Computed values

[DFT (PBEsol)] ZnTe [F-43m]: Hill-averaged Poisson ratio = 0.294, isotropic aggregate V_P = 3.803 km/s, v_t (polycrystal) = 2.054 km/s, elastic-constant Debye temperature T_D = 224.9 K [observed: Poisson's ratio = 0.31, longitudinal speed of sound = 3.8 km/s (298 K), Debye temperature = 223 K]
[PBE+D3(BJ)] LiH2N [#82]: average volume per atom = 7.4 Å3/atom [observed: volume = 8.13 Å³/atom (diffraction)]
[AM05] Sn2SiGeO8 [Pmmm], -1% biaxial strain in the (001) plane: computed E_gap = 0.62 eV
[PET-OMat-S (machine-learned potential)] MgRuAs2 [R3m] (remark: without LO-TO splitting): highest Γ-point phonon frequency = 271 cm-1
[r2SCAN meta-GGA] Mn3FePd3Ni [#44], uniaxial [100] strain of -3% (remark: not the ground state): average DOS within approximately ±0.2 eV of the Fermi level = 0.490 states/eV per atom, spin polarization near the Fermi level = -41.52 %, highest spin moment of any atom = 3.894 μ_B
[r2SCAN meta-GGA] rhombohedral BiAlO3 [R3c], -1.5% biaxial strain in the (0001) plane: strain perpendicular to the (0001) plane = 0.562 %
[DFT (PBEsol)] MnGaSe2I [#10] (remark: not the ground state): crystallographic density D_x = 5.327 g/cm3, mean nearest-neighbour (NN) spacing = 2.569 angstrom, lattice parameter a = 4.434 angstrom, cell parameter along the b axis = 3.718 angstrom, unit-cell edge length c = 7.889 angstrom, β (conventional cell) = 101.0 degrees
[DFT (PBE)] Pb2SSe [Pmm2]: heat of formation = -0.55 eV/atom
[PBE+D3(BJ)] Sn4S5Se3 [Cm], Cm order with 54% unlike pairs: heat of formation = -0.46 eV/atom
[DFT (PBEsol)] ScBiO2S [#107] (remark: without LO-TO splitting): highest Γ-point phonon frequency = 531 cm-1
[DFT (PBEsol)] α-quartz SiO2 [#152]: static dielectric constant κ = 4.6 [observed: static permittivity = 4.52 (quartz)]
[DFT (PBEsol)] FeGa4 [Im-3m] (remark: doubtful): average volume per atom = 16.6 Å3/atom
[DFT (PBEsol)] Ti [Fm-3m]: average volume per atom = 16.6 Å3/atom [observed: Ti (P63/mmc): volume = 17.66 Å³/atom (diffraction)]
[DFT (PBE)] GaSbSe2Te, 2D sheet, both in-plane lattice constants changed by +1.5% (remark: doubtful): EA = 5.22 eV
[r2SCAN+D3(BJ)] rutile TiO2: average volume per atom = 10.3 Å3/atom [observed: volume = 10.41 Å³/atom (diffraction)]
[DFT-LDA] NaBeAs [#194]: average volume per atom = 17.8 Å3/atom [observed: volume = 18.85 Å³/atom (diffraction)]